Calculated properties

In experiments on Mo (Im-3m), the volume is 15.59 Å³/atom (diffraction).
Q: What does r2SCAN give for molybdenum (Mo) [Im-3m]?
A: The volume per atom is 15.6 A^3/atom.